DD-r²SCANH gives SiP2O6F2 (space group #147) a calculated band-gap energy of 11.41 eV. DD-r²SCANH predicts that C18H22Al2O4Se2 (space group #2) (at 2 GPa) has a calculated band-gap energy of 6.09 eV. DFT-LDA gives PbGe2SeTe2 (space group #139) (remark: doubtful: the gap is so narrow that the bands may be crossed or inverted) a calculated band-gap energy of 0.14 eV. HSEsol gives Pd5Cu (space group P-62m) a calculated band-gap energy of 0.00 eV. HSE06 hybrid DFT gives RhPtNiGa (space group #216) (under biaxial strain of +0.75% in the (110) plane) a calculated band-gap energy of 0.00 eV. HSE06 hybrid DFT predicts that Sc2TaNbO8 (space group #3) has a calculated band-gap energy of 5.31 eV. r2SCAN meta-GGA gives La2PbZrO6 (space group R3) a calculated band-gap energy of 3.44 eV. DD-RSH-CAM gives K7NaO4 (space group #44) a calculated band-gap energy of 3.25 eV. HSE06 hybrid DFT gives CdSc2SnO6 (space group #146) a calculated band-gap energy of 4.26 eV. r²SCAN+SOC gives yttrium monocarbide (space group #225) a calculated band-gap energy of 0.00 eV. DFT (PBEsol) gives Zn5CdGeO8 (space group #71) a calculated band-gap energy of 0.55 eV. B1WC predicts that GaTaO4 (space group C2/m) has a calculated band-gap energy of 5.59 eV. As measured, GaTaO4 (P2/c) has a band gap of 4.61 eV (powder, diffuse reflectance). DFT (PBEsol) predicts that MnFe3Si4 (space group #146) (under biaxial strain of +1.6% in the (0001) plane) has a calculated band-gap energy of 0.00 eV. HSE06 hybrid DFT gives Mg2In4AlZnSn4 (space group #23) (under biaxial strain of -1% in the (010) plane) a calculated band-gap energy of 0.00 eV. DFT-LDA gives Ge7Se6Te (space group #12) (at 6 GPa) a calculated band-gap energy of 0.00 eV. HSE06 hybrid DFT gives Ge2SnO4 (space group #12) a calculated band-gap energy of 2.50 eV.